## BiFeSrBaO6 in F-43m
CHGNet 0.3.0 (machine-learned potential) results
volume: 14.3 Å³/atom

## WMoSe4 in P-6m2, +2.4% biaxial strain in the (0001) plane, other dimensions held
GW (G₀W₀@PBE) results
remark: doubtful
calculated band gap: 0.82 eV
experimental value: Mo0.5W0.5Se2 (monolayer, P63/mmc): optical gap = 1.63 eV (monolayer, 12 K, photoluminescence)

## TiHfPb2O6 in P4/mmm
DFT-PBEsol results
remark: doubtful
mean electron effective mass: 0.75 m_e

## SnTiSi2O8 in Pmmm
SevenNet-0 (machine-learned potential) results
shear modulus (Hill average): 105.3 GPa
Young's modulus (Hill average): 273.3 GPa
highest zone-centre vibration of the computed cell: 852.4 cm⁻¹
energy relative to the Immm order: 21.59 meV/atom

## InGaPSb in P3m1
PET-OMat-S (machine-learned potential) results
formation energy: -0.13 eV/atom

## SnHfS4 in Cmmm, -1% biaxial strain in the (001) plane
DFT-PBE results
volume: 23.1 Å³/atom

## MoCrO6 in Pmm2
DFT-PBE results
volume: 15.3 Å³/atom

## Na2HCl in R-3m, -0.5% biaxial strain in the (10-10) plane
PBEsol+D3(BJ) results
lowest optical phonon at the zone centre (negative if imaginary): 152.7 cm⁻¹

## Ta4Ti4CN7 in Amm2
DFT-PBEsol results
density: 10.61 g/cm³
mean distance to the nearest neighbour: 2.120 Å
lattice constant a: 4.287 Å
lattice constant b: 8.652 Å
lattice constant c: 8.649 Å
mean distance from the Ta site to its 6 nearest neighbours: 2.165 Å

## GeSi3 in Fmm2, +2% biaxial strain in the (100) plane
DFT-PBE results
volume: 23.2 Å³/atom

## epsilon-W2C
DFT-PBEsol results
density of states within about 0.2 eV of the Fermi level: 0.564 states/eV per atom

## Al2AgNi in R3m
PET-OMat-S (machine-learned potential) results
elastic constant C44: 42.11 GPa
Poisson's ratio (Hill average): 0.332
longitudinal speed of sound in a polycrystal: 5.061 km/s
transverse speed of sound in a polycrystal: 2.537 km/s
elastic Debye temperature: 343.4 K

## Cd2SeTe in Cm
HSE06@PBE results
calculated band gap: 1.12 eV

## PtW3Si5 in Imm2
SevenNet-0 (machine-learned potential) results
bulk modulus: 198 GPa

## beta-Li3AsO4, +1.2% uniaxial strain along [001]
SCAN results
mean electron effective mass: 0.60 m_e

## LaPb3 in Pm-3m
DFT-PBEsol results
density of states within about 0.4 eV of the Fermi level: 0.588 states/eV per atom

## Co2FeMn in P2/m, +2.4% biaxial strain in the (010) plane
DFT-PBEsol results
longest distance from Fe to its first shell of neighbours: 2.489 Å
strain normal to the (010) plane: -1.766 %

## WSnO5 in Pmc21
r2SCAN+rVV10 results
remark: doubtful: it includes the strain energy of another functional's geometry
formation energy: -1.83 eV/atom

## SnSi2CGe2 in P3m1, +1% biaxial strain in the (0001) plane
r2SCAN+SOC results
volume: 19.8 Å³/atom

## PbMnBaAs in Imm2
DFT-PBE results
formation energy: -0.36 eV/atom

## Mg4CaSrSb4 in P2/m
PBEsol+U results
hole mass (harmonic mean over directions): 0.201 m_e

## SnPdAg2 in Pm, +1% biaxial strain in the (001) plane
DFT-PBE results
density of states within about 0.2 eV of the Fermi level: 0.400 states/eV per atom
energy relative to the unstrained cell: 1.354 meV/atom
mean in-plane stress, positive in tension: 1.179 GPa

## L12 Pt3Cr
SevenNet-0 (machine-learned potential) results
lowest optical phonon at the zone centre (negative if imaginary): 69.61 cm⁻¹

## Ga7P6As in R3m, +2.25% shear strain between [0001] and [1-100]
PET-MAD-S 1.6 (machine-learned potential) results
energy relative to the unstrained cell: 1.373 meV/atom
shear stress: 0.962 GPa

## HfTaCN in Pmm2
DFT (r2SCAN) results
remark: doubtful: it includes the strain energy of another functional's geometry
formation energy: -0.84 eV/atom

## PdPtGeSi in Pmn21, +1% uniaxial strain along [001]
PET-OMat-S (machine-learned potential) results
volume: 16.0 Å³/atom

## ZnMg3O4 in Cmmm
MACE-MPA-0 (machine-learned potential) results
bulk modulus: 154 GPa

## AlInPSb in Pmm2
hybrid DFT (HSE06) results
calculated smallest direct gap: 0.746 eV

## SnCd4SiO8 in F-43m
DFT-PBE results
volume: 13.4 Å³/atom

## Ti2Ni in Fm-3m
rSCAN results
density of states within about 0.2 eV of the Fermi level: 1.590 states/eV per atom
mean Fermi velocity: 2.118 10⁵ m/s

## L1₂-ordered AgPt3, +1% biaxial strain in the (110) plane
DFT (LDA) results
volume: 15.2 Å³/atom
experimental value: unstrained AgPt3 (Pm-3m): volume = 14.83 Å³/atom (diffraction)

## Al2PAs in P3m1
DFT-PBE results
volume: 22.2 Å³/atom